{"compound": "aluminium niobate (AlNbO₄)", "space_group": "Cmc2₁", "method": "r²SCAN", "volume [Å³ per atom]": 11.9}
{"compound": "BeCl2", "space_group": "P-3m1", "method": "rev-vdW-DF2", "volume [Å³ per atom]": 17.2, "expt.": "BeCl2 (Ibam): volume = 22.58 Å³/atom (diffraction)"}
{"compound": "zirconium oxide (ZrO₂)", "space_group": "P4₂/nmc", "system": "(100) slab, thickness t = 9.0 Å", "method": "GGA-PBE", "ionization energy [eV]": 5.07}
{"compound": "ZnScInO₄", "space_group": "R3m", "method": "MACE-MPA-0 (machine-learned potential)", "bulk modulus [GPa]": 135}
{"compound": "Ag", "space_group": "Fm-3m", "system": "(111) surface, 7.2 Å film", "method": "SCC-DFTB (tight binding)", "surface energy [J/m²]": 1.11, "expt.": "Ag (Fm-3m): mean surface energy = 1.14 J/m²"}
{"compound": "YInF6", "space_group": "C2", "method": "SevenNet-l3i5+D3(BJ) (machine-learned potential)", "volume [Å³ per atom]": 19.6}
{"compound": "GaAlLu₆O₁₂", "space_group": "R3̄", "method": "r²SCAN", "hole mass (harmonic mean over directions) [m_e]": 2.051, "shear modulus (Hill average) [GPa]": 76.90, "Young's modulus (Hill average) [GPa]": 201.3, "elastic constant C11 [GPa]": 301.9, "elastic constant C12 [GPa]": 110.2, "elastic constant C13 [GPa]": 131.7}
{"compound": "Pb2SSe", "space_group": "R-3m", "system": "(11-20) surface, 8.5 Å film", "method": "HSE", "electron affinity [eV]": 3.25}
{"compound": "Fe", "space_group": "I4/mmm", "system": "Mn substituting for Fe, 1 in 32", "method": "GGA-PBE", "density of states within about 0.4 eV of the Fermi level [states/eV per atom]": 1.244, "spin polarisation near the Fermi level [%]": -0.52, "net spin moment of the cell [μB]": 0.875, "largest spin moment on one atom [μB]": 2.133}
{"compound": "tetragonal thallium indium diselenide", "method": "r²SCAN", "lattice constant a [Å]": 8.179, "lattice constant c [Å]": 6.906, "expt.": "a = 8.075 Å"}
{"compound": "PtHfSSe₃", "space_group": "Pm", "system": "sheet, thickness 1 layer", "method": "LDA", "remark": "doubtful", "electron affinity [eV]": 5.12}
{"compound": "(010) MoTiSi₂ surface", "space_group": "P2₁/m", "system": "thickness t = 8.0 Å", "method": "SevenNet-0 (machine-learned potential)", "surface energy [J/m²]": 1.57}
{"compound": "IGZO (InGaZnO₄)", "space_group": "Imma", "system": "neutral oxygen vacancy (next to 1 Ga, 2 In and 1 Zn), 28 atoms per supercell", "method": "GGA-PBE", "theoretical widest gap near the Fermi level [eV]": 0.784, "theoretical gap between filled and empty levels [eV]": 0.784, "expt.": "undoped InGaZnO4 (R-3m): band gap = 3.27 eV (powder, optical gap)"}
{"compound": "NbTaSe₂Te₂", "space_group": "Cm", "system": "sheet, thickness 1 layer", "method": "PBE+D3(BJ)", "density of states within about 0.2 eV of the Fermi level [states/eV per atom]": 0.847}
{"compound": "In₂SeS", "space_group": "Cm", "system": "sheet, N = 2 layers", "method": "PET-MAD-S 1.6+D3(BJ) (machine-learned potential)", "cleavage energy [J/m²]": 0.31}
{"compound": "Zn₄MgSSe₄", "space_group": "R3m", "method": "BLYP", "electron effective mass [electron masses]": 0.13}
{"compound": "FeNb₄Se₈", "space_group": "C2/m", "system": "sheet, thickness 1 layer", "method": "PBE+D3(BJ)", "density of states within about 0.2 eV of the Fermi level [states/eV per atom]": 0.423}
{"compound": "(110) PtHfS₂Se₂ surface", "space_group": "Imm2", "system": "thickness t = 15.8 Å", "method": "GGA-PBE", "mean distance to the nearest neighbour [Å]": 2.468, "distance between the film's outermost nuclei [Å]": 13.70, "shortest distance between two atoms [Å]": 2.391}
{"compound": "Bi₂ZnSe₄", "system": "arsenic incorporated on the selenium sublattice (next to 3 Zn) in a sheet, x_As = 25%", "method": "r²SCAN", "remark": "doubtful", "net spin moment of the cell [μB]": 0.113, "largest spin moment on one atom [μB]": 0.024}
{"compound": "yttrium monoselenide (YSe)", "space_group": "I4/mmm", "system": "phosphorus incorporated on the selenium sublattice, -2.4% (001) epitaxial strain, dopant fraction 1/16", "method": "PET-OMat-S (machine-learned potential)", "substitution energy [eV]": -0.32}
{"compound": "AlAg", "space_group": "P6̄m2", "system": "neutral aluminum vacancy, +0.8% biaxial (0001) strain, 36-atom supercell, Ag-rich conditions", "method": "MACE-MPA-0 (machine-learned potential)", "formation energy [eV]": 0.31}
{"compound": "ZrHfH₄", "space_group": "C2/m", "method": "r²SCAN", "density of states within about 0.4 eV of the Fermi level [states/eV per atom]": 0.205}
{"compound": "příbramite (copper antimony diselenide)", "system": "(010) slab, thickness t = 4.0 Å", "method": "r²SCAN", "ionization energy [eV]": 5.06, "expt.": "CuSbSe2 (Pnma): ionisation energy = 4.88 eV (hydrazine solution-processed film)"}
{"compound": "tungstic oxide (WO₃)", "space_group": "Pm3̄m", "system": "neutral interstitial hydrogen, 32-atom simulation cell, W-rich chemical potentials", "method": "vdW-DF-C09", "remark": "doubtful: it includes the strain energy of another functional's geometry", "formation energy [eV]": 2.17}